DFT results

Compound, Space group, System, Method, Remark, Result, experiment
BiSbTe₃, #156, -, rev-vdW-DF2, doubtful: the gap is so narrow that the bands may be crossed or inverted, computed direct band gap 0.102 eV, -
Fe₂PtNi₉, #123, +1.5% biaxial strain in the (100) plane, GGA-PBEsol, -, magnetization M 0.9 Bohr magnetons per atom, -
TaVO₅, #6, -, optB88-vdW, -, computed band-gap energy 0.7 eV, -
InAlO3, C2/m, -, GGA-PBE, doubtful, directional harmonic mean hole mass ⟨1/m_h*⟩⁻¹ 0.825 mₑ, -
spinel V₃O₄, -, "+2.4% biaxial strain in the (001) plane, other dimensions held", GGA-PBEsol, -, density of electronic states g(E) within roughly 0.4 eV on either side of the Fermi level 0.831 states/eV per atom; spin polarization P close to the Fermi level 65.52 %; maximum local spin moment 2.052 Bohr magnetons; energy difference ΔE with respect to the unstrained lattice 2.644 meV per atom; mean in-plane stress (negative in compression) 2.082 GPa, -
GaP, #166, -2.4% biaxial strain in the (10-10) plane, GGA-PBE, doubtful, static ε_r 14, unstrained GaP (F-43m): static permittivity = 11 (298 K)
GeAs₂CS₅, #156, -, rev-vdW-DF2, -, density of electronic states g(E) within roughly 0.2 eV on either side of the Fermi level 0.455 states/eV per atom, -
ordered In₀.₅Ga₁.₅O₃, #8, "-2.4% biaxial strain in the (100) plane, other dimensions held", GGA-PBEsol, -, computed direct band gap 1.830 eV, "In0.5Ga1.5O3 (alloy, monoclinic beta-Ga2O3 type (dominant), C2/m): band gap = 4.55 eV (film)"
Ag2TaNbO6, R3, -, MACE-MPA-0 (machine-learned potential), -, volume 13 Å3/atom, -
TiWAl₂, #139, -, PET-OMat-S (machine-learned potential), -, formation enthalpy -0.2 eV atom⁻¹, -
LaLuAl₂O₆, #121, at 6 GPa, GGA-PBE, -, electron effective mass 0.71 mₑ, -
ordered Ga₀.₅In₀.₅N, #166, -, SCAN, -, volume 11 Å3/atom, -
YSc₂N₃, #164, -1.6% uniaxial strain along [1-100], HSE, "doubtful: the step to a band edge, which was taken from another method's bands, may not hold here", computed direct band gap 1.756 eV, -
HfNb₂WN₄, #25, -, GGA-PBE, -, computed band-gap energy 0.0 eV, -
AlBN₂, #187, -, PET-OMat-S (machine-learned potential), doubtful: it includes the strain energy of another functional's geometry, formation enthalpy -0.5 eV atom⁻¹, -
DyPtBi, #216, -1.5% biaxial strain in the (001) plane, r²SCAN, "doubtful: the cells may be in different spin or electronic states, so their differences needn't come from the stated change", density of electronic states g(E) within roughly 0.2 eV on either side of the Fermi level 1.735 states/eV per atom; Fermi velocity averaged over the Fermi surface 0.878 10⁵ m/s; spin polarization P close to the Fermi level -88.38 %; maximum local spin moment 4.658 Bohr magnetons, -
Co₂OS, #187, -, PET-OMat-S (machine-learned potential), doubtful: the cell is unstable against strain in DFT, B_0 92 GPa, -
ScAlO₃, #155, -, GGA-PBE, doubtful: it includes the strain energy of another functional's geometry, formation enthalpy -3.2 eV atom⁻¹, -
simple cubic Ge, #221, -, optB88-vdW, "doubtful: the k-mesh, or the interpolation on it, may be too coarse", B_0 59 GPa, "Ge (phase not stated): bulk modulus = 76.8 GPa (73 K, cubic, from single-crystal elastic constants)"
LiAgCl₂, #166, -, SevenNet-0 (machine-learned potential), -, volume 20 Å3/atom, -
ordered W₀.₅Mo₀.₅, #65, +2% biaxial strain in the (010) plane, EAM (force field), -, lowest Γ-point phonon frequency excluding acoustic modes (imaginary reported as negative) 137.5 cm^-1, -
ferroelectric LiNbO₃, #161, -, GGA-PBE, -, lowest Γ-point phonon frequency excluding acoustic modes (imaginary reported as negative) 136.3 cm^-1, -
AuZnGaAs₂, #10, on the lattice of AgZnGaAs2, GGA-PBE, -, mean distance to the closest neighbouring atom 2.665 Å; average distance from the Au site to its 8 nearest neighbors 2.810 Å, -
Ba₂TiSnO₆, #123, +1.2% biaxial strain in the (001) plane, GGA-PBE, -, computed direct band gap 2.069 eV, -